C8H9BrN2O3 (P-1): theory against experiment

Volume: calculated: rVV10 10.48 Å³/atom; r²SCAN+D3(BJ) 10.53 Å³/atom; HSE06+D3 10.71 Å³/atom; r²SCAN+D4 10.61 Å³/atom | measured: 10.96 Å³/atom (298 K, diffraction)